Within MACE-MPA-0 (machine-learned potential), Ni4PtAl5 [P4/mmm, no. 123] is found to have a heat of formation of -0.72 eV per atom. Mo2O2Br7Cl [P1] was studied in r2SCAN+rVV10, where its ΔH_mix relative to MoOCl4 (I4) and MoOBr4 (I4) equals 1.168 meV/atom. Within LDA, BaPdO3 [R-3, no. 148] is found to have a calculated minimum direct energy gap of 0.673 eV. As measured, MoAlB (Cmcm) has a = 3.21, b = 13.98, c = 3.1 Å (polycrystal, XRD, on the paper's own axes) and a density of 6.373 g/cm³. MoAlB MAB phase was studied in r²SCAN, where its lattice parameter along the a axis equals 3.204 angstrom, its b-axis length equals 13.97 angstrom, its unit-cell edge length c equals 3.097 angstrom, its crystallographic density Dx equals 6.406 g cm⁻³ and its mean nearest-neighbour (NN) spacing equals 2.155 angstrom. Within optB88-vdW, VFe2ScN [P4/mmm] is found to have a DOS near EF (about ±0.4 eV) of 1.116 states/eV per atom and a highest spin magnetic moment among all atomic sites of 1.475 μ_B. Within optB88-vdW, MgHg3S2Te2 [R3m] is found to have a frequency of the lowest Γ-point optical mode (negative values denote imaginary frequencies) of 14.65 cm⁻¹. Within PBEsol+D3(BJ), In3AlAs2SbP [Cm] (remark: doubtful: the gap is so narrow that the bands may be inverted) is found to have a hole effective mass (harmonic mean over directions) of 0.097 mₑ. Within r2SCAN+D3(BJ), CsAg3Se2 [P-3m1, no. 164] is found to have a calculated minimum direct energy gap of 2.470 eV. Within N12, InPO4 (indium phosphate) [I41/amd, no. 141] is found to have a heat of formation of -2.03 eV per atom. SrPdAg4 [P-6m2, no. 187] was studied in HSE, where its atomic volume equals 21.4 A^3/atom. PdCoO2 delafossite (+1.6% (10-10) biaxial strain) was studied in optB88-vdW, where its DOS near EF (about ±0.2 eV) equals 0.217 states/eV per atom, its average vF equals 4.109 10⁵ m/s, its E_strain equals 7.336 meV/atom and its average in-plane normal stress (+ tensile, − compressive) equals 6.705 GPa. Experimentally, ScP (Fm-3m) has a volume of 18.74 Å³/atom (diffraction). rock-salt ScP [Fm-3m] was studied in LDA, where its atomic volume equals 17.6 A^3/atom. Within r2SCANh, Ca2LaFeO6 [Fm-3m, no. 225] (remark: not the ground state) is found to have a calculated bandgap energy of 2.02 eV. Within rev-vdW-DF2, Sr2ZnAl [R3m, no. 160] is found to have a DOS near EF (about ±0.2 eV) of 1.006 states/eV per atom and an average vF of 3.262 10⁵ m/s. Ca2RuPt3 [R-3m, no. 166] was studied in GGA-PBEsol, where its heat of formation equals -0.64 eV per atom. Within GGA-PBEsol, Ca2SSe [R-3m, no. 166] is found to have an atomic volume of 23.8 A^3/atom. Within AM05, KAu2 [Imma, no. 74] (remark: doubtful: it includes the strain energy of another functional's geometry) is found to have a heat of formation of -0.09 eV per atom. K2NaAs [F-43m, no. 216] was studied in mTASK, where its hole effective mass (harmonic mean over directions) equals 1.137 mₑ. Within SevenNet-0 (machine-learned potential), Ba3OSe2 [P-3m1, no. 164] (remark: without LO-TO splitting) is found to have a highest phonon wavenumber at q = 0 (without LO–TO splitting) of 239 cm⁻¹. YAuSTe [R-3m, no. 166] was studied in BEEF-vdW, where its hole effective mass (harmonic mean over directions) equals 0.692 mₑ. Within GGA-PBEsol, La3YSe8 [Cm, no. 8] is found to have a compression modulus of 61 GPa. In experiments on AgBr0.75I0.25 (alloy, Fm-3m), the band gap is 2.45 eV (4.2 K, analysis of the indirect optical absorption edge). Ag4Br3I [Pm-3m, no. 221] was studied in PBE0, where its calculated bandgap energy equals 2.44 eV. Ta2ZrN3 [P63/mmc] (on the lattice of Ta2NbN3) was studied in HSE, where its DOS near EF (about ±0.4 eV) equals 0.263 states/eV per atom. Sc3Ni2Hg [P4/mmm] was studied in LDA, where its calculated bandgap energy equals 0.00 eV. Within GGA-PBEsol, InNiSn [P42/mmc] is found to have a compression modulus of 86 GPa. In2Al5P3As4 [R3m] was studied in HSE, where its calculated minimum direct energy gap equals 1.819 eV and its hole effective mass (harmonic mean over directions) equals 0.285 mₑ. Al3As2Sb [I-4m2, no. 119] was studied in LDA, where its atomic volume equals 24.3 A^3/atom. Measurements on ZnCN2 (I-42d) find a band gap of 4.32 eV (indirect gap). ZnCN2 (zinc cyanamide) [C2/m, no. 12] was studied in DD-r2SCANH, where its calculated bandgap energy equals 4.26 eV. Within r²SCAN, TaV3WRu [Imm2] is found to have a DOS near EF (about ±0.4 eV) of 0.665 states/eV per atom, a highest Gamma-point phonon wavenumber of the calculated cell of 316.0 cm⁻¹ and a ΔH_mix relative to Ta4WRu (P4/mmm) and V4WRu (P4/mmm) of 37.45 meV/atom. La2ScAu [P4mm, no. 99] was studied in PET-OMat-S (machine-learned potential) (remark: without LO-TO splitting), where its highest phonon wavenumber at q = 0 (without LO–TO splitting) equals 161 cm⁻¹. Within r²SCAN, GaAl3N4 [P-4m2, no. 115] (-1% (100) biaxial strain) is found to have a unit-cell edge length c of 8.699 angstrom, a crystallographic density Dx of 4.086 g cm⁻³, a mean nearest-neighbour (NN) spacing of 1.886 angstrom, a smallest first-neighbour distance of gallium of 1.934 angstrom, a d_max from Ga to its first coordination shell of 1.940 angstrom and a lattice strain perpendicular to the (100) planes of 0.519 %. Ag2PbS3 [Cmc21] was studied in MS1, where its heat of formation equals -0.04 eV per atom.